DFT-r2SCAN predicts that orthorhombic TiAg2 in Cmcm (remark: not the ground state) has a magnetic moment per atom of 0.24 Bohr magnetons per atom. MACE-MPA-0 (machine-learned potential) predicts that Mg3ZnSi2O8 in Cm (+3% uniaxial strain along [001], other dimensions held) has a strain-induced change in total energy of 7.803 meV atom⁻¹ and an axial stress under uniaxial loading (tensile positive) of 8.822 GPa. TASK predicts that TlCdFBr2 in P21/m has a theoretical bandgap energy of 4.91 eV. PET-OMat-S (machine-learned potential) gives Cd5STe4 in I-4 (+1.12% shear strain between [001] and [110]) (remark: without LO-TO splitting) a top zone-centre optical mode of 235 cm-1. r²SCAN-L predicts that rhombohedral GaAuBi2 in R3m (at 6 GPa) has a volume of 28.8 Å³/atom. PET-OMAD-S (machine-learned potential) predicts that marcasite-type iron diselenide in Pnnm has an incompressibility of 127 GPa. Measurements on it find a bulk modulus of 114.1 GPa (marcasite, single crystal, 298 K, third-order Birch-Murnaghan fit, K0' fixed at 4.6, single-crystal X-ray diffraction). CAM-B3LYP predicts that triclinic Hf2SSe3 in P-1 has a theoretical bandgap energy of 3.71 eV. As measured, Hf2SSe3 (alloy, P-3m1) has a band gap of 1.35 eV (300 K, optical absorption edge). DFT-r2SCAN predicts that Ga3AlPSb3 in Cm has a formation energy from the elements of -0.28 eV atom⁻¹. SG4 predicts that cubic Ti3ZnC in Pm-3m has a density of states within about 0.2 eV of the Fermi energy of 0.616 states/eV per atom, a VRH shear modulus G of 116.2 GPa, an E_VRH of 280.8 GPa, an elastic modulus C11 of 366.7 GPa, an elastic modulus C12 of 57.59 GPa and an elastic modulus C44 of 95.82 GPa. HSE06+D3(BJ) gives monoclinic Hf2SnSe5Te in Cm a theoretical bandgap energy of 0.39 eV. rMS-RPBEl predicts that Ni2AlSi2 in P-3m1 has a volume of 12.7 Å³/atom. DFT-PBEsol predicts that palmierite-type strontium orthovanadate (-3.6% biaxial strain in the (0001) plane) has an average high-frequency dielectric constant of 4.047, a polarization-averaged long-wavelength refractive index of 2.012 and an extraordinary minus ordinary refractive index of 0.004. PET-OMAD-S (machine-learned potential) gives rhombohedral BeCd2ZnS4 in R3m a lowest Γ-point phonon frequency excluding acoustic modes (imaginary reported as negative) of 34.84 cm-1, a mean phonon thermal conductivity κph at a temperature of 300 K of 4.523 W/m·K, an in-plane (⊥ c) lattice thermal conductivity at 300 K of 5.403 W/m·K, a lattice thermal conductivity in the c direction at 300 K of 2.765 W/m·K and a mean κ_lat of the monoisotopic crystal at T = 300 K of 4.681 W/m·K. DFT-r2SCAN predicts that Fr2AgAuS2 in C2/m has a maximum zone-centre vibrational frequency of the computational cell of 325.1 cm-1 and a mixing energy relative to FrAgS and FrAuS in the Cmcm structure of -1.334 meV atom⁻¹. DFT-HSE06 predicts that Ba2CdWO6 in I4/m (at 6 GPa) has a theoretical minimum direct band gap of 4.859 eV. PET-MAD-S 1.6 (machine-learned potential) predicts that orthorhombic Ti8PbGe3 in Imm2 has a lowest Γ-point phonon frequency excluding acoustic modes (imaginary reported as negative) of 80.24 cm-1. DFT-PBEsol predicts that orthorhombic ruthenium diboride in Pmmn has a formation energy from the elements of -0.32 eV atom⁻¹. DFT-r2SCAN gives trigonal In3NSb2 in P3m1 a ρ_calc of 5.938 g/cm3, an average nearest-neighbor distance of 2.522 Å, a lattice constant a of 4.272 Å, a unit-cell edge length c of 21.30 Å and a ⟨d⟩ from the Sb site to its 4 NNs of 2.766 Å. DFT-PBEsol gives MnCo in Pmma a lowest Γ-point phonon frequency excluding acoustic modes (imaginary reported as negative) of 159.1 cm-1. DFT-PBEsol gives tetragonal Mg2CdZnO4 in P-4m2 (+1% uniaxial strain along [001]) a strain-induced change in total energy of 0.065 meV atom⁻¹ and an axial stress under uniaxial loading (tensile positive) of 0.459 GPa. DFT-PBEsol gives orthorhombic zinc metavanadate in Amm2 a formation energy from the elements of -2.11 eV atom⁻¹. DFT (LDA) predicts that tetragonal Au2BrI in P-421m (at 0.5 GPa) (remark: without LO-TO splitting) has a top zone-centre optical mode of 237 cm-1. evGW@r²SCAN gives monoclinic LiCuIn2Te3Se in Cm a theoretical bandgap energy of 1.00 eV. DFT-r2SCAN predicts that rhombohedral BaSrHf2O6 in R3 (at 10 GPa) has a low-frequency dielectric constant of 11.2. r²SCAN+D3(BJ) gives hexagonal TaNb5N6 in P-62m a volume of 10.5 Å³/atom. PET-OMat-S (machine-learned potential) gives rhombohedral V3Mo2 in R-3m (-2.25% uniaxial strain along [0001]) (remark: without LO-TO splitting) a top zone-centre optical mode of 262 cm-1. SOGGA gives orthorhombic In4P3Sb in Amm2 (+1.5% biaxial strain in the (100) plane) (remark: without LO-TO splitting) a top zone-centre optical mode of 299 cm-1. HISS predicts that rock-salt InAs in Fm-3m (-1.5% uniaxial strain along [110]) has a lowest Γ-point phonon frequency excluding acoustic modes (imaginary reported as negative) of 100.9 cm-1. HISS predicts that NbTaW2Mo4 in P4/mmm has a density of states within about 0.2 eV of the Fermi energy of 0.332 states/eV per atom. DFT-PBEsol predicts that orthorhombic Al3BAs4 in Pmm2 has a lowest Γ-point phonon frequency excluding acoustic modes (imaginary reported as negative) of 77.21 cm-1. PET-OMat-S (machine-learned potential) gives orthorhombic CuIr3 in Cmmm (-1.2% uniaxial strain along [100]) a strain-induced change in total energy of 1.886 meV atom⁻¹ and an axial stress under uniaxial loading (tensile positive) of -3.686 GPa. DFT-HSE06 predicts that epsilon-tantalum(III) nitride in P-62m (at 8 GPa) has a theoretical bandgap energy of 0.00 eV. As measured, TaN (ε, hexagonal, P-62m) at ambient pressure has a band gap of 0 eV (a metal, no gap).